| Compound | Symmetry | Case | lab value | Functional | V/N [Å^3/atom] |
|---|---|---|---|---|---|
| RbPCl6 | R-3m, rhombohedral | - | - | r²SCAN+rVV10 | 27.1 |
| α-alumina | - | - | volume 8.47 Å³/atom (diffraction) | r2SCAN meta-GGA | 8.5 |
| CsCl-type lithium auride | - | - | - | r2SCAN meta-GGA | 14.8 |
| rubidium sulfide (Rb2S) | Pnma, orthorhombic | - | Rb2S (Fm-3m): volume 37.31 Å³/atom (diffraction) | r²SCAN+rVV10 | 34.1 |
| potassium aluminate (KAlO2) | Pna21, orthorhombic | - | KAlO2 (Pbca): volume 14.35 Å³/atom (300 K, diffraction) | DFT (PBE) | 15.1 |
| GaLaN2 | P21/c, monoclinic | - | - | DFT (PBE) | 15.5 |
| RuW | P4/mmm, tetragonal | - | - | r2SCAN meta-GGA | 15.0 |
| MgNaN | Pbcm, orthorhombic | - | - | r2SCAN meta-GGA | 13.6 |
| K8LaCo | P-3m1 | - | - | r2SCAN meta-GGA | 60.1 |
| LuZr2Te2 | I4mm | - | - | DFT (PBE) | 28.4 |
| Ca2YN2 | R3m | - | - | r2SCAN meta-GGA | 20.0 |
| Mn2Sr2O5 | Pbam, orthorhombic | - | volume 12.58 Å³/atom (diffraction) | r2SCAN meta-GGA | 12.5 |
| TiRaO3 | Amm2, orthorhombic | - | - | r²SCANh | 13.9 |
| SrTlIO6 | P6322, hexagonal | - | - | r2SCAN meta-GGA | 15.4 |
| RbMoBr3 | C2/c | - | - | r²SCAN+U+rVV10 | 33.1 |
| rock-salt lutetium monoselenide | Fm-3m, cubic | - | volume 21.67 Å³/atom (diffraction) | r2SCAN meta-GGA | 22.0 |
| Tl2Pt3 | P63/mmc, hexagonal | - | volume 19.11 Å³/atom (diffraction) | r²SCAN+rVV10 | 19.3 |
| OsMn3O6 | P1, triclinic | - | - | r²SCAN+U | 11.1 |
| UThSb2S2 | P4/nmm, tetragonal | - | - | r2SCAN meta-GGA | 25.1 |
| Pd3MgO4 | P-43n, cubic | - | - | r2SCAN meta-GGA | 11.4 |
| Sn2Cs2Se5 | I-42m, tetragonal | - | - | r²SCAN+rVV10 | 39.0 |
| CdYbGe | P-62m, hexagonal | - | - | r2SCAN meta-GGA | 22.2 |
| NiCoW2Si2 | Cmcm, orthorhombic | - | - | r2SCAN meta-GGA | 12.1 |
| RbFeS2O8 | P-3, trigonal | - | - | r²SCAN+U | 14.2 |
| NiRhOF7 | C2/m | - | - | r²SCAN+U | 13.4 |
| UMgPt2 | Fm-3m | no spin | - | r2SCAN meta-GGA | 18.8 |
| FeBaIO6 | P312, trigonal | - | - | r2SCAN meta-GGA | 15.2 |
| MoAg2NaF6 | Fm-3m, cubic | - | - | r²SCAN+U | 14.4 |
| WNb2B6 | P6/mmm, hexagonal | - | - | r2SCAN meta-GGA | 9.1 |
| TiAg2Br6 | P-31m, trigonal | - | - | r²SCAN+rVV10 | 26.1 |
| A15 niobium-germanium | Pm-3n, cubic | - | volume 17.25 Å³/atom (diffraction) | DFT (PBE) | 17.2 |
| BaCoN | P63/mmc | - | - | r²SCAN+rVV10 | 23.7 |